DFT results

With DFT (PBEsol), we obtain for Sn3Ga3AuCu2Zr3 (P-1) a density ρ of 8.988 g/cc, a nearest-neighbor distance averaged over all atoms of 2.835 angstrom, an a-axis lattice constant of 5.745 angstrom, a b of 5.921 angstrom, a unit cell dimension c of 7.192 angstrom and an Au–neighbour distance averaged over the 12 closest atoms of 2.956 angstrom.

Calculations on AuGaTe2 (P1) (+0.5% biaxial strain in the (001) plane) with PET-OMat-S+D3(BJ) (machine-learned potential) yield a lowest ω_opt(Γ) (< 0 if imaginary) of 26.51 cm^-1.

With DFT (PBEsol), we obtain for Al3InN2As2 (P3m1) (ε_biax = -0.5% in the (11-20) plane) an a-axis lattice constant of 3.635 angstrom, a unit cell dimension c of 12.07 angstrom, a density ρ of 4.469 g/cc, a nearest-neighbor distance averaged over all atoms of 2.154 angstrom, a shortest bond length from N to its first coordination sphere of 1.877 angstrom and a maximum distance from N to its first-shell neighbors of 2.173 angstrom.

Calculations on NiLa2 (I4/mcm) with DFT-LDA yield a cell volume per atom of 24.3 Å3/atom.

Calculations on Sn2In2Te5 (Cm) with PET-OMat-S (machine-learned potential) yield a cell volume per atom of 33.4 Å3/atom.

With SG4, we obtain for LaHfIr2 (P4/mmm) a cell volume per atom of 19.2 Å3/atom.

Calculations on pyrochlore V2Lu2O7 (uniaxial [110] strain of +2.4%) with PBEsol+U yield a net spin moment of 0.18 μB/atom. In the lab, unstrained V2Lu2O7 (pyrochlore, Fd-3m) shows a saturation moment per atom of 0.169 μB (4.2 K).

With r2SCAN+SOC, we obtain for Au2Pt (C2/m) (uniaxial [100] strain of +2.4%) a cell volume per atom of 16.6 Å3/atom.

With r2SCAN meta-GGA, we obtain for MoAs2 (C2/m) an a-axis lattice constant of 9.073 angstrom, a b of 3.327 angstrom, a unit cell dimension c of 7.742 angstrom, a density ρ of 8.013 g/cc, a nearest-neighbor distance averaged over all atoms of 2.545 angstrom and a conventional unit cell angle β of 119.3 deg. When it is measured, a = 9.064, b = 3.295, c = 7.715 Å (on the paper's own axes).

With HSE06 hybrid DFT, we obtain for V2TiMo3C6 (P3m1) an electronic density of states near the Fermi level (within about 0.4 eV) of 0.413 states/eV per atom.

With r2SCAN meta-GGA, we obtain for Co2TaSi3 (P-4m2) a lowest ω_opt(Γ) (< 0 if imaginary) of 174.8 cm^-1.

Calculations on Ni2Ge (P63/mmc) with vdW-DF3-opt1 yield an electronic density of states near the Fermi level (within about 0.2 eV) of 0.607 states/eV per atom.

Calculations on Cs3KLi2P2 (Pm) (+3.38% shear strain between [001] and [010]) with r2SCAN meta-GGA yield an energy difference ΔE with respect to the unstrained lattice of 0.974 meV atom⁻¹ and a stress in shear of 0.274 GPa.

With DFT-LDA, we obtain for GaCl2I (P-1) a cell volume per atom of 29.3 Å3/atom.

With r2SCAN meta-GGA, we obtain for Cd4SSe3 (Pm) (remark: without LO-TO splitting) a highest phonon wavenumber at q = 0 (without LO–TO splitting) of 262 cm^-1.

Calculations on ZnSr2O2ClBr (I4mm) with DFT (PBEsol) yield a bulk modulus B0 of 51 GPa.